Computed values

[PBE+D3(BJ)] ordered Ge0.25Si0.75O2 (C2, no. 5), (001)-plane biaxial strain: +2%, cell clamped out of plane: hole mass (harmonic mean over directions) = 2.401 m_e
[DFT (PBE)] Ca3Mg2Ni13 (R-3m): lattice constant a = 4.924 Å, lattice constant c = 36.11 Å; vs measured: a = 4.978, c = 36.18 Å (X-ray diffraction)
[MACE-MPA-0 (machine-learned potential)] SrIn2P2 (P6_3/mmc, no. 194), -3% [0001] uniaxial strain: energy relative to the unstrained cell = 5.980 meV/atom, uniaxial stress, positive in tension = -2.335 GPa
[WC] Ta2O5 (tantalum(V) oxide) (Pbam, no. 55): energy relative to the Pmmn structure = 99.30 meV/atom